Task: estimate the GGA-PBEsol result for Fe3Co2Ni (P-3m1) (ε_biax = +2.25% in the (0001) plane, all other strains zero).
Answer: density of states within about 0.2 eV of the Fermi level 1.247 states/eV per atom, spin polarisation near the Fermi level -75.53 %, largest spin moment on one atom 2.753 μB and mean in-plane stress, positive in tension 9.964 GPa

Q: What does PBE0@PBE give for BaAlGaO3Br2 (P-62c)?
A: The computed smallest direct gap is 4.851 eV.

Task: estimate the PBE+SOC result for an ultrathin sheet of ZnSnS2.
Answer: computed band gap 1.72 eV

Q: What does GGA-PBEsol give for SnGeSi2O8 (P1) (-1.2% biaxial strain in the (001) plane)?
A: The lattice constant a is 4.977 Å, the lattice constant b is 4.980 Å, the lattice constant c is 7.324 Å, the density is 3.435 g/cm³, the mean distance to the nearest neighbour is 1.685 Å and the shortest distance from O to its first shell of neighbours is 1.620 Å.

Q: What does GGA-PBE give for ordered CdS0.5Se0.25Te0.25 (C2/m)?
A: The computed band gap is 0.00 eV.

Q: What does rVV10 give for ordered Sc0.25Al0.75N (P-43m)?
A: The mean electron mass is 0.74 electron masses.

Task: estimate the SevenNet-0+D3(BJ) (machine-learned potential) result for GaS (R-3m) (ε_biax = -1.2% in the (0001) plane).
Answer: lowest optical phonon at the zone centre (negative if imaginary) 53.52 cm⁻¹

Q: What does GGA-PBE give for delafossite AuAlO2 (R-3m) (under 6 GPa pressure)?
A: The change in volume is -3.899 %.

Task: estimate the GGA-PBEsol result for m-ZrO2.
Answer: volume 11.6 Å³ per atom
In the lab, it shows a volume of 11.72 Å³/atom (diffraction).

Q: What does GFN1-xTB (tight binding) give for ordered Sn0.375Si0.625 (P-43m) (+1.2% uniaxial deformation along [111]) (remark: without LO-TO splitting)?
A: The top optical phonon is 436 cm⁻¹.

Q: What does GLLB-SC give for NaCO2 (P21/c) (+0.5% uniaxial strain along [010]) (remark: doubtful: the differences between the cells may be largely numerical noise or rounding)?
A: The hole mass (harmonic mean over directions) is 3.024 m_e.

Task: estimate the mBJ result for AlGe2TaO6 (Fm-3m) (at 2 GPa).
Answer: computed smallest direct gap 2.873 eV

Task: estimate the PBE+D3(BJ) result for Pt3S2Se4 (C2/m) (ε_biax = -2.4% in the (001) plane).
Answer: lattice constant a 6.263 Å, lattice constant b 10.85 Å, lattice constant c 5.030 Å, density 9.380 g/cm³, mean distance to the nearest neighbour 2.439 Å and shortest distance from S to its first shell of neighbours 2.391 Å

Q: What does SevenNet-l3i5 (machine-learned potential) give for ordered MgS0.5Se0.5 (P-4m2) (-0.8% uniaxial deformation along [001])?
A: The volume is 24.9 Å³ per atom.

Q: What does GGA-PBEsol give for ordered In0.5Al0.5P0.5Sb0.5 (Pmm2)?
A: The energy of formation is -0.17 eV per atom.

Q: What does GGA-PBE give for Ru2Co3Cu5 (P-6m2) (+2% biaxial strain in the (10-10) plane)?
A: The volume is 12.5 Å³ per atom.

Task: estimate the mBJ result for La2ScAlO6 (P4/mmm) (at 8 GPa).
Answer: hole mass (harmonic mean over directions) 0.842 m_e

Q: What does GLLB-SC give for α-quartz SiO2 (ε_biax = -3% in the (0001) plane)?
A: The computed smallest direct gap is 10.10 eV.
Experimentally, unstrained SiO2 (P42/mnm) has an optical gap of 8.75 eV (single crystal, 290 K, optical absorption threshold).

Task: estimate the GGA-PBEsol result for ordered Si0.5Ge0.5 (P3m1) (applied [1-100]–[0001] shear of +1.5%).
Answer: energy relative to the unstrained cell 0.701 meV/atom and shear stress 0.707 GPa

Task: estimate the GGA-PBEsol result for Au6CdZrSe6 (R3) (remark: without LO-TO splitting).
Answer: top optical phonon 235 cm⁻¹

Task: estimate the PBE0@PBE result for Pb2HgSe3 (P-3m1).
Answer: computed smallest direct gap 1.412 eV

Task: estimate the rev-vdW-DF2 result for ZnGeO2 (Cmc21).
Answer: density 5.927 g/cm³, mean distance to the nearest neighbour 1.910 Å, lattice constant a 4.299 Å, lattice constant b 4.757 Å, lattice constant c 9.316 Å and mean distance from the Zn site to its 4 nearest neighbours 2.143 Å

Q: What does GGA-PBEsol give for wurtzite BeO (uniaxial ε_[0001] = +1.6%, ε⊥ = 0)?
A: The mean distance to the nearest neighbour is 1.651 Å, the shortest distance from O to its first shell of neighbours is 1.651 Å and the longest distance from O to its first shell of neighbours is 1.674 Å.

Task: estimate the SevenNet-l3i5 (machine-learned potential) result for HfSi2C3 (P3m1).
Answer: elastic constant C11 291.8 GPa, elastic constant C12 116.4 GPa, elastic constant C13 64.32 GPa, elastic constant C33 269.3 GPa and elastic constant C44 -40.91 GPa